Simulation summary

| Formula | Symmetry | Case | Method | Remark | Result | measured |
|---|---|---|---|---|---|---|
| HgCaBaSb2 | Cmc2_1, no. 36 | - | GGA-PBEsol | doubtful: the gap is so narrow that the bands may be crossed or inverted | calculated smallest valence-to-conduction band gap at the same k-point 0.124 eV | - |
| SnHfSi2O8 | Cmm2 | - | DD-RSH-CAM | - | calculated bandgap 5.94 eV | - |
| In2N | R-3m, no. 166 | - | r²SCAN+rVV10 | - | density of states within about 0.2 eV of the Fermi energy 0.240 states/eV per atom | - |
| MoPAs | Cmc2_1, no. 36 | (001) plane strained biaxially by -2.25% | LDA | - | average volume per atom 14.9 Å3/atom | - |
| Li2Al2S3Se | C2 | - | r²SCAN | doubtful | hole effective mass (harmonic mean over directions) 0.770 m0 | - |
| Cu3Pt2 | R-3m, no. 166 | (0001) plane strained biaxially by +1.2% | vdW-DF-C09 | - | density of states within about 0.2 eV of the Fermi energy 0.380 states/eV per atom; strain energy 4.879 meV atom⁻¹; average of the two in-plane principal stresses (tension taken as positive) 4.397 GPa | - |
| AlGa2Sb3 | I-4m2, no. 119 | - | evGW0@r²SCAN | - | calculated bandgap 1.30 eV | - |
| Zr3VP4 | P3m1 | - | r²SCAN | - | density of states within about 0.2 eV of the Fermi energy 0.552 states/eV per atom; G_Hill 89.20 GPa; VRH Young's modulus 222.2 GPa; elastic tensor component C11 229.2 GPa; elastic tensor component C12 95.15 GPa; elastic tensor component C13 98.85 GPa | - |
| Sn3N4 | Pnma | - | r²SCAN | - | average volume per atom 12.7 Å3/atom | - |
| PtSrTeO6 | P312, no. 149 | (0001) plane strained biaxially by -3% | r²SCAN | - | average volume per atom 13.8 Å3/atom | - |
| GeTiO4 | Cc, no. 9 | - | r²SCAN | - | formation energy per atom -2.46 eV per atom | - |
| Bi4Au3CuAg4 | I-42m, no. 121 | at the lattice parameters of Ag4CuAu3Sb4 | GGA-PBEsol | without LO-TO splitting | top zone-centre optical mode 163 cm⁻¹ | - |
| alpha-AlNaO2 | - | - | WC | - | photon energy at which the absorption coefficient reaches 10 μm⁻¹ 5.706 eV; R(589 nm) 7.535 %; optical constant n at 589 nm 1.757; extinction coefficient at 589 nm 0.000; optical constant n at 193 nm 1.996; extinction coefficient at 193 nm 0.234 | AlNaO2 (Pna21): refractive index = 1.566 (at 589 nm) |
| Bi3Sb2Se | P-3m1 | - | GGA-PBEsol | - | average volume per atom 29.9 Å3/atom | - |
| CdSe | P3_121, no. 152 | - | GGA-PBEsol | - | density of states within about 0.4 eV of the Fermi energy 0.044 states/eV per atom | - |
| AuSr2As | R-3m, no. 166 | - | RPA@r²SCAN | - | ΔE relative to Fm-3m 57.78 meV atom⁻¹ | - |
| Zn2Cu2MgSr | P-3m1, no. 164 | - | r²SCAN | - | density of states within about 0.2 eV of the Fermi energy 0.422 states/eV per atom | - |
| SrCd2O3 | P-3m1 | - | N12-SX | - | calculated bandgap 2.21 eV | - |
| CdCu3O4 | R3m | - | r²SCAN | - | average volume per atom 12.2 Å3/atom | - |
| HfSiO4 | P4/nbm, no. 125 | - | r²SCAN | - | average volume per atom 9.6 Å3/atom | HfSiO4 (I41/amd): volume = 10.73 Å³/atom (diffraction) |
| Tl2MgSiTe4 | I-42m, no. 121 | +3% strain applied along the [100] axis | HSE06 | - | calculated smallest valence-to-conduction band gap at the same k-point 1.211 eV; strain energy 2.036 meV atom⁻¹; uniaxial stress σ (positive in tension) 0.649 GPa | - |
| AlMoNb4 | P4/mmm, no. 123 | - | HISS | - | average volume per atom 16.9 Å3/atom | - |
| RhLiNa2H6 | Fm-3m, no. 225 | - | GGA-PBEsol | - | bulk modulus B 42 GPa | - |
| Cd2Ag2Ba3As4 | P-3m1, no. 164 | - | MACE-MPA-0 (machine-learned potential) | - | formation energy per atom -0.73 eV per atom | - |
| TeAsI | P3m1, no. 156 | - | DD-RSH-CAM | - | calculated smallest valence-to-conduction band gap at the same k-point 1.463 eV | - |
| VSnHf2Se8 | P3m1, no. 156 | - | PBEsol+DMFT | - | largest persistent d-electron local moment in the paramagnet 1.231 Bohr magnetons; maximum equal-time d-shell moment 2.065 Bohr magnetons; quasiparticle mass enhancement factor m*/mb 2.058 | - |
| alpha-ZnP2 | - | (001) plane strained biaxially by +2% | GGA-PBEsol | - | average volume per atom 19.8 Å3/atom | unstrained ZnP2 (P43212): volume = 19.82 Å³/atom (diffraction) |
| Cu4CaP2 | R-3m, no. 166 | - | HISS | - | calculated bandgap 0.00 eV | - |
| SnGe5Si2 | Cmm2 | +3% biaxial strain in the (001) plane | r²SCAN | - | average volume per atom 24.4 Å3/atom | - |
| ordered InP0.5As0.5 | P3m1, no. 156 | - | GFN1-xTB (tight binding) | - | average volume per atom 27.3 Å3/atom | - |
| Ni3S | Cmcm, no. 63 | (001) plane strained biaxially by +4.5% | r²SCAN+rVV10 | - | average volume per atom 11.5 Å3/atom | - |
| Nb3B4 | Immm | -2.4% biaxial strain in the (100) plane | GGA-PBEsol | - | density of states within about 0.2 eV of the Fermi energy 0.273 states/eV per atom; strain energy 25.06 meV atom⁻¹; average of the two in-plane principal stresses (tension taken as positive) -16.96 GPa | - |